Computed values

IrSe2 (R-3m) was studied in MN12-L, where its calculated band gap equals 0.00 eV. In experiments on IrSe2 (Pnma), the optical gap is 1.0 eV (298 K, approximate).
NaK2GeOF5 (No. 107) was studied in QSGW, where its calculated band gap equals 8.69 eV.
Within DFT-LDA, MgZn2Au8 (No. 12) (at the lattice parameters of Au8Zn2Ga) is found to have a calculated band gap of 0.00 eV.
Within HSE06+D3(BJ), Zr3S2SeTe3 (No. 146) (remark: doubtful) is found to have a calculated band gap of 0.25 eV.
SrCo2O3 (Cmmm) (+2.25% shear strain between [001] and [010]) was studied in r2SCAN meta-GGA, where its calculated band gap equals 0.00 eV.
C4H6Cl10Ge4 (No. 2) (uniaxial strain ε = +1% along [010]) was studied in HISS, where its calculated band gap equals 5.97 eV.
caesium silver bismuth chloride double perovskite (-2.25% (001) biaxial strain, out-of-plane dimension fixed) was studied in GLLB-SC, where its calculated band gap equals 3.15 eV. When unstrained Cs2AgBiCl6 (cubic double perovskite, Fm-3m) is measured, the band gap is 2.77 eV (powder, optical absorption).
Hg5ZnS2Te4 (No. 156) (at the lattice parameters of CdHg5S2Te4) was studied in DFT (PBEsol), where its calculated band gap equals 0.00 eV.
Al4FeMnMo6C4 (No. 8) (+2.4% strain along the [010] axis, no transverse cell relaxation) was studied in HSE06 hybrid DFT, where its calculated band gap equals 0.00 eV.
Within HISS, ZrCoSi (Pnma) (+3% biaxial strain in the (100) plane, other dimensions held) is found to have a calculated band gap of 0.00 eV.
HgZn2CdSe3Te (No. 8) (Cm ordered phase, 67% dissimilar pairs) was studied in HSE06 hybrid DFT, where its calculated band gap equals 1.14 eV.
Ga2Sb4N3P3 (No. 156) was studied in HSE06 hybrid DFT, where its calculated band gap equals 0.00 eV.
Sb2Se2Te (No. 160) was studied in HSE06+D3, where its calculated band gap equals 0.65 eV.
Within DFT (PBEsol), In2Ag2STe3 (No. 5) (remark: doubtful: the gap is so narrow that the bands may be crossed or inverted) is found to have a calculated band gap of 0.11 eV.
Within r2SCAN meta-GGA, Na2GeBr3Cl2I (No. 8) is found to have a calculated band gap of 1.24 eV.
Ni2Pd2CoFe5 (No. 123) (ε_biax = -1% in the (001) plane) was studied in DFT (PBEsol), where its calculated band gap equals 0.00 eV.
Within DFT-LDA, SnGa2MgN4 (No. 25) (-3.6% strain along the [010] axis, no transverse cell relaxation) is found to have a calculated band gap of 0.74 eV.
Within PBE0@PBE, Nb2SrBa3O9 (No. 194) (ε_biax = +3% in the (0001) plane) is found to have a calculated band gap of 5.81 eV.
CaV2Se4 (C2/m) was studied in r2SCAN meta-GGA, where its calculated band gap equals 0.50 eV.
Bi3CuAg8 (No. 156) was studied in r2SCAN+SOC, where its calculated band gap equals 0.00 eV.
Ga3Lu (No. 221) (at the lattice parameters of UGa3) was studied in HISS, where its calculated band gap equals 0.00 eV. When unstrained Ga3Lu (Pm-3m) is measured, the band gap is 0 eV (a metal, no gap).
Within TPSS, WMoPb2O8 (No. 82) is found to have a calculated band gap of 3.12 eV.
Zn3MgSeTe3 (No. 38) was studied in DFT (PBEsol), where its calculated band gap equals 0.61 eV.
Within r2SCAN meta-GGA, Ga5CoU (No. 123) (uniaxial strain ε = +3% along [001]) is found to have a calculated band gap of 0.00 eV. Measurements on unstrained Ga5CoU (P4/mmm) find a band gap of 0 eV (a metal, no gap).
3R β-CuCNS was studied in HSEsol, where its calculated band gap equals 3.36 eV. Experimentally, it has a band gap of 3.6 eV (beta, hexagonal (rhombohedral), powder, UV-visible absorption).
Within DFT-LDA, Au2SrBaS2F2 (No. 99) is found to have a calculated band gap of 0.38 eV.
GaInY4N2 (No. 187) was studied in HSE06 hybrid DFT, where its calculated band gap equals 0.00 eV.
Ti3HfC4 (Cmmm) (-2% biaxial strain in the (001) plane) was studied in HSE06 hybrid DFT, where its calculated band gap equals 0.00 eV.
Within HSE06 hybrid DFT, D022 vanadium trialuminide (No. 139) is found to have a calculated band gap of 0.00 eV.
Cu2AgScF8 (No. 82) was studied in PBE0, where its calculated band gap equals 3.72 eV.
W3S2Se4 (P3m1) (+0.5% uniaxial strain along [11-20]) was studied in HSE06+D3, where its calculated band gap equals 1.18 eV.
Within r2SCAN meta-GGA, Cu7Co2 (No. 162) (at the lattice parameters of Co2Pt7) is found to have a calculated band gap of 0.00 eV.